r²SCAN gives Br1 F2 Rb1 (R-3m) (-1.5% biaxial strain in the (0001) plane) an a of 4.547 Å, a c-axis length of 17.93 Å, a theoretical density of 3.156 g/cc, a nearest-neighbor distance averaged over all atoms of 2.186 Å, a min. Rb–1NN distance of 2.813 Å and a maximum first-shell bond length around rubidium of 2.813 Å.

r²SCAN gives BaMg3La2 intermetallic (P4/mmm) an a of 4.073 Å, a c-axis length of 12.52 Å, a theoretical density of 3.902 g/cc, a nearest-neighbor distance averaged over all atoms of 3.508 Å and a mean separation ⟨d⟩ between barium and its 14 closest neighbors of 3.946 Å.

r²SCAN gives SrFeCoSi2 (strontium iron cobalt silicide) (I-4m2) (+0.75% biaxial strain in the (001) plane) an a of 4.005 Å, a c-axis length of 10.51 Å, a theoretical density of 5.094 g/cc, a nearest-neighbor distance averaged over all atoms of 2.448 Å, a min. Co–1NN distance of 2.245 Å and a maximum first-shell bond length around cobalt of 2.245 Å.

r²SCAN predicts that ScRuPtSn (I-4m2) has an a of 4.317 Å, a c-axis length of 7.192 Å, a theoretical density of 11.39 g/cc and a nearest-neighbor distance averaged over all atoms of 2.809 Å.

r²SCAN gives InGa2AlAs4 (indium gallium aluminum arsenide) (P-42m) an a of 5.774 Å, a c-axis length of 5.790 Å, a theoretical density of 4.997 g/cc and a nearest-neighbor distance averaged over all atoms of 2.486 Å.

r²SCAN predicts that K2 Li2 Se1 Te1 (P4mm) (-2.4% uniaxial strain along [110]) has an a of 4.612 Å, a c-axis length of 7.576 Å, a theoretical density of 3.078 g/cc, a nearest-neighbor distance averaged over all atoms of 2.940 Å, a min. Te–1NN distance of 2.804 Å and a maximum first-shell bond length around tellurium of 2.804 Å.

r²SCAN gives TiPt6Pd (P4/mmm) an a of 5.557 Å, a c-axis length of 3.909 Å, a theoretical density of 18.23 g/cc, a nearest-neighbor distance averaged over all atoms of 2.748 Å, a min. Pt–1NN distance of 2.730 Å and a maximum first-shell bond length around platinum of 2.827 Å.

r²SCAN predicts that CaSnTeO6 (P312) has an a of 5.282 Å, a c-axis length of 5.006 Å, a theoretical density of 5.249 g/cc and a nearest-neighbor distance averaged over all atoms of 2.002 Å.

r²SCAN predicts that CaTlSbBr2Cl4 (C2) (+1.5% uniaxial strain along [001]) has an a of 7.182 Å, a cell parameter along the b axis of 12.22 Å, a c-axis length of 7.054 Å, a theoretical density of 3.584 g/cc, a nearest-neighbor distance averaged over all atoms of 2.771 Å and a min. Sb–1NN distance of 2.663 Å.

HSE gives KNaAg2Se2 (potassium sodium silver selenide) (P-3m1) an a of 4.535 Å, a c-axis length of 8.462 Å, a theoretical density of 4.801 g/cc and a nearest-neighbor distance averaged over all atoms of 2.857 Å.

r2SCAN+D3(BJ) gives ZrSHCl (R3m) (+1.2% uniaxial strain along [1-100]) an a of 3.525 Å, a c-axis length of 19.14 Å, a theoretical density of 3.892 g/cc, a nearest-neighbor distance averaged over all atoms of 2.311 Å, a min. Cl–1NN distance of 2.631 Å and a maximum first-shell bond length around chlorine of 2.712 Å.

r²SCAN gives B2NP (R3m) (+1.5% biaxial strain in the (0001) plane) an a of 2.959 Å, a c-axis length of 28.45 Å, a theoretical density of 3.076 g/cc, a nearest-neighbor distance averaged over all atoms of 1.696 Å, a min. N–1NN distance of 1.529 Å and a maximum first-shell bond length around nitrogen of 1.783 Å.

r2SCAN+D3(BJ) gives black phosphorus (P) an a of 3.296 Å, a cell parameter along the b axis of 10.61 Å, a c-axis length of 4.443 Å, a theoretical density of 2.648 g/cc, a nearest-neighbor distance averaged over all atoms of 2.208 Å and a min. P–1NN distance of 2.208 Å. Measurements on P (Cmce) find a = 3.32 Å (oC8, on the paper's own axes) and a density of 2.69 g/cm³ (black, orthorhombic, 295 K).

r2SCAN+D3(BJ) predicts that O8 Se3 Te1 (Ama2) (-2% uniaxial strain along [010]) has an a of 5.137 Å, a cell parameter along the b axis of 11.64 Å, a c-axis length of 11.94 Å, a theoretical density of 4.580 g/cc, a nearest-neighbor distance averaged over all atoms of 1.718 Å and a min. Se–1NN distance of 1.637 Å.

r²SCAN gives Mg2Pb2SnS5 (magnesium lead tin sulfide) (R3m) (-1.2% uniaxial strain along [0001]) an a of 3.981 Å, a c-axis length of 49.25 Å, a theoretical density of 5.468 g/cc, a nearest-neighbor distance averaged over all atoms of 2.769 Å, a min. Sn–1NN distance of 2.864 Å and a maximum first-shell bond length around tin of 2.901 Å.

r²SCAN gives As2 S1 Sc3 (Immm) (at 10 GPa) an a of 3.701 Å, a cell parameter along the b axis of 5.240 Å, a c-axis length of 11.10 Å, a theoretical density of 4.886 g/cc, a nearest-neighbor distance averaged over all atoms of 2.610 Å and a min. Sc–1NN distance of 2.600 Å.

HSE predicts that silicon dioxide (C2) (-2.4% biaxial strain in the (010) plane) has an a of 4.980 Å, a cell parameter along the b axis of 8.744 Å, a c-axis length of 8.164 Å, a theoretical density of 2.246 g/cc, a nearest-neighbor distance averaged over all atoms of 1.606 Å and a min. Si–1NN distance of 1.602 Å. Experiment gives unstrained SiO2 (phase not stated) a density of 2.65 g/cm³ (crystalline).

r²SCAN gives SrPtCuZn intermetallic (R3m) (+1.6% uniaxial strain along [1-100]) an a of 4.385 Å, a c-axis length of 15.74 Å, a theoretical density of 7.919 g/cc, a nearest-neighbor distance averaged over all atoms of 2.635 Å, a min. Sr–1NN distance of 2.949 Å and a maximum first-shell bond length around strontium of 3.743 Å.

r²SCAN predicts that Ge5 Si3 Sn2 (R3m) has an a of 4.082 Å, a c-axis length of 50.21 Å, a theoretical density of 4.708 g/cc and a nearest-neighbor distance averaged over all atoms of 2.444 Å.

r²SCAN gives LaYO3 (P-6m2) an a of 6.158 Å, a c-axis length of 3.149 Å, a theoretical density of 4.428 g/cc and a nearest-neighbor distance averaged over all atoms of 2.338 Å.

r²SCAN predicts that ScGa2AlN4 (scandium gallium aluminum nitride) (Pmm2) (+1% uniaxial strain along [100]) has an a of 3.256 Å, a cell parameter along the b axis of 6.556 Å, a c-axis length of 4.477 Å, a theoretical density of 4.646 g/cc, a nearest-neighbor distance averaged over all atoms of 1.941 Å and a min. Al–1NN distance of 1.877 Å.

r²SCAN gives Y2IrSi (yttrium iridium silicide) (Amm2) (-2% uniaxial strain along [001]) an a of 3.995 Å, a cell parameter along the b axis of 4.203 Å, a c-axis length of 10.43 Å, a theoretical density of 7.550 g/cc, a nearest-neighbor distance averaged over all atoms of 2.719 Å and a min. Ir–1NN distance of 2.465 Å.

HSE gives 3R-silver indium oxide (+2.4% uniaxial strain along [1-100]) an a of 3.349 Å, a c-axis length of 18.81 Å, a theoretical density of 7.053 g/cc, a nearest-neighbor distance averaged over all atoms of 2.106 Å, a min. In–1NN distance of 2.178 Å and a maximum first-shell bond length around indium of 2.211 Å. In the lab, unstrained AgInO2 (3-layer polytype, R-3m) shows a = 3.276, c = 18.875 Å (powder X-ray diffraction).

r²SCAN gives Sc3Pd2Zn intermetallic (P4/mmm) an a of 3.330 Å, a c-axis length of 9.773 Å, a theoretical density of 6.330 g/cc and a nearest-neighbor distance averaged over all atoms of 2.854 Å.